First-principles data

Zr3Nb2Al3 [P63/mcm] was studied in r2SCAN, where its volume equals 19.3 Å³ per atom.
Ac3Au2Si2 [C2/m] was studied in r2SCAN, where its volume equals 28.2 Å³ per atom.
Within r2SCAN, CsNaCO3 [C2221] is found to have a volume of 17.3 Å³ per atom.
AlPaO4 [I41/a] was studied in r2SCAN, where its volume equals 11.5 Å³ per atom.
TaO(PO4) [P4/n] was studied in r²SCAN+rVV10, where its volume equals 11.6 Å³ per atom. Experiment gives TaO(PO4) (P21/c) a volume of 14.08 Å³/atom (diffraction).
Within PBE, B2 LuIr is found to have a volume of 19.0 Å³ per atom. Measurements on it find a volume of 18.50 Å³/atom (diffraction).
Within r²SCAN+rVV10, NbIO6 [P312] is found to have a volume of 14.6 Å³ per atom.
antiperovskite Y3SnC was studied in r²SCAN+rVV10, where its volume equals 23.1 Å³ per atom.
D022 VNi3 [I4/mmm] was studied in r2SCAN, where its volume equals 10.8 Å³ per atom. When VNi3 (I4/mmm) is measured, the volume is 11.31 Å³/atom (diffraction).
Within rev-vdW-DF2, Pb7PtI16 [P-1] is found to have a volume of 41.6 Å³ per atom.
RbIr2Si2 [I4/mmm] was studied in r2SCAN, where its volume equals 21.8 Å³ per atom.
ScNbO4 [I41md] was studied in r2SCAN, where its volume equals 11.9 Å³ per atom.
NaSr4N2I3 [R-3m] was studied in r²SCAN+rVV10, where its volume equals 27.4 Å³ per atom.
Within r²SCAN+U, HgFe12O13Cl12 [Pm] is found to have a volume of 23.1 Å³ per atom.
CaLaIr2P [C2] was studied in r2SCAN, where its volume equals 20.8 Å³ per atom.
Within r2SCAN, ThCoSn [Pnma] is found to have a volume of 22.2 Å³ per atom.
KZr2Se4 [P2/m] was studied in PBE, where its volume equals 29.2 Å³ per atom.
PdSnF8 [C2/m] was studied in r²SCAN+rVV10, where its volume equals 12.4 Å³ per atom.
Zn2BeS3 [Imm2] was studied in r²SCAN+rVV10, where its volume equals 17.5 Å³ per atom.
Within r2SCAN, β-Li3PO4 [Pmn21] is found to have a volume of 9.6 Å³ per atom. As measured, Li3PO4 (Pmn21) has a volume of 9.72 Å³/atom (diffraction).
Within r2SCAN, LiTiO(PO4) [Aem2] is found to have a volume of 10.9 Å³ per atom. Experimentally, LiTiO(PO4) (Pnma) has a volume of 10.67 Å³/atom (diffraction).
Within PBEsol, ScPdAu2 [P4/mmm] is found to have a volume of 16.8 Å³ per atom.
Within r²SCAN+rVV10, Pd3HgH [Pm-3m] is found to have a volume of 13.2 Å³ per atom.
MoAlGe [Fdd2] was studied in r2SCAN, where its volume equals 14.9 Å³ per atom.
Within r²SCAN+rVV10, BeNiF6 [P-1] is found to have a volume of 10.3 Å³ per atom.
Within r²SCAN+rVV10, RbCu2Si [R-3m] is found to have a volume of 22.5 Å³ per atom.
Within r2SCAN, BiRhTe [P213] is found to have a volume of 23.6 Å³ per atom.
Ba2MoO5 [Pnma] was studied in r2SCAN, where its volume equals 15.3 Å³ per atom.
CrFeP2 [P21/m] was studied in r2SCAN, where its volume equals 12.2 Å³ per atom.
TlLuS2 [R-3m] was studied in r²SCAN+rVV10, where its volume equals 24.6 Å³ per atom.
Within r2SCAN, CaSiSe3 [P-1] is found to have a volume of 29.9 Å³ per atom.
Mg4Ga3B6 [Pmmm] was studied in r2SCAN, where its volume equals 12.8 Å³ per atom.